crystal & symmetry & case & functional & remark & result & measured \\
\hline
MgZn2SSe2 & I-4m2 & +3% biaxial strain in the (100) plane & PBEsol & - & calculated smallest direct gap 1.440 eV & - \\
Cs4ZnP2 & R-3m & - & r2SCAN & - & volume 43.2 Å³/atom & - \\
Na7SbO6 & R3 & - & GW (G0W0 from r²SCAN) & - & calculated band gap 4.21 eV & - \\
Ba2ScAlO5 & Imma & - & MACE-MPA-0 (machine-learned potential) & - & shear modulus (Hill average) 63.41 GPa; Young's modulus (Hill average) 158.7 GPa; Poisson's ratio (Hill average) 0.252; longitudinal speed of sound in a polycrystal 6.112 km/s; transverse speed of sound in a polycrystal 3.522 km/s; elastic Debye temperature 468.0 K & - \\
GaAlSb2 & Pmm2 & - & r2SCAN & - & density 4.845 g/cm³; mean distance to the nearest neighbour 2.661 Å; lattice constant a 4.357 Å; lattice constant b 13.07 Å; lattice constant c 6.143 Å; mean distance from the Sb site to its 4 nearest neighbours 2.665 Å & - \\
AgBiOSe & P4/nmm & -1.5% biaxial strain in the (110) plane & LDA & - & volume 18.0 Å³/atom & - \\
La3Zn3Si2Ge & R32 & - & HSE06 & - & energy of formation -0.74 eV/atom & - \\
ordered BeMg0.5Cd0.5Se2 & I-4 & - & PET-OMat-S (machine-learned potential) & - & energy of formation -0.84 eV/atom & - \\
ordered InP0.2As0.4Sb0.4 & C2/m & under +4.5% shear between [001] and [010] & PBEsol & - & density of states within about 0.2 eV of the Fermi level 0.489 states/eV per atom; energy relative to the unstrained cell 4.664 meV/atom; shear stress 1.349 GPa & - \\
RbLiZnF6 & P312 & under uniaxial strain of +0.75% in the [0001] direction & LDA & without LO-TO splitting & top optical phonon 507 cm-1 & - \\
zinc-blende AlN & - & under +1.2% shear between [001] and [110] & LDA & without LO-TO splitting & top optical phonon 669 cm-1 & AlN (F-43m): highest zone-centre phonon = 646 cm⁻¹ (film, infrared spectroscopic ellipsometry) \\
In2Ga2N3Sb & R3m & at p = 16 GPa & r2SCAN & doubtful: the cell may not be fully relaxed & lattice constant a 3.240 Å; lattice constant c 39.97 Å & - \\
Au3TaSSe3 & R3m & - & TM & doubtful: it includes the strain energy of another functional's geometry & energy of formation -0.21 eV/atom & - \\
ZnPb3O4 & Pmm2 & - & r2SCAN & - & mean electron mass 0.72 m_e & - \\
RhNbO4 & I4_1md & - & r2SCAN & - & energy of formation -2.07 eV/atom & - \\
Ga3Al2P3N2 & R3m & - & r2SCAN & - & volume 16.4 Å³/atom & - \\
ordered Ga0.2Al0.8Sb & R3m & - & GAM & - & volume 31.0 Å³/atom & - \\
Ag2CdSiS2Se2 & Fmm2 & - & LDA & doubtful: the gap is so narrow that the bands may be inverted & hole mass (harmonic mean over directions) 0.648 m_e & - \\
B2NAs & P-4m2 & - & GFN1-xTB (tight binding) & - & volume 9.6 Å³/atom & - \\
B4PAsSb2 & Pmm2 & - & LDA & - & transverse speed of sound in a polycrystal 4.544 km/s; elastic Debye temperature 606.5 K & - \\
Ba3ZrSnPbO9 & P3m1 & - & r²SCAN+rVV10 & doubtful & hole mass (harmonic mean over directions) 1.184 m_e & - \\
BaLaAu2As2 & P-3m1 & - & PET-OMat-S (machine-learned potential) & - & bulk modulus 62 GPa & - \\
KLu2FeO6 & R-3 & - & r2SCAN & without LO-TO splitting & top optical phonon 706 cm-1 & - \\
FeS & P6_3/mmc & - & PBEsol & - & volume 11.7 Å³/atom & FeS (P-62c): volume = 15.10 Å³/atom (diffraction) \\
PbZn3Se2Te2 & Pm & - & HSE06 & - & volume 28.8 Å³/atom & - \\
CaRuZn & Imma & - & r²SCAN+SOC & - & energy of formation -0.19 eV/atom & - \\
ordered LaYP0.5Sb0.5Bi & P2/m & +1.2% biaxial strain parallel to (100) & r2SCAN & - & longest distance from La to its first shell of neighbours 3.276 Å; strain normal to the (100) plane -1.077 % & - \\
Co2GaGe & Fm-3m & +3% biaxial strain parallel to (001) & PBEsol+DMFT & - & largest lasting moment of a d shell in the paramagnet 0.334 μB; largest instantaneous moment of a d shell 1.390 μB; mass enhancement of the quasiparticles 1.629 & - \\
Tl2HgSiSe4 & I-42m & under +3.6% shear between [110] and [001] & LDA & - & energy relative to the unstrained cell 1.005 meV/atom; shear stress 0.356 GPa & - \\
Ta5V & P-3m1 & - & SevenNet-0 (machine-learned potential) & - & lowest optical phonon at the zone centre (negative if imaginary) 62.24 cm⁻¹ & - \\
LiHfIrGe & F-43m & - & B3PW91 & - & calculated band gap 2.23 eV & - \\
Ta2Si3C5 & P3m1 & - & r2SCAN & - & energy of formation -0.06 eV/atom & - \\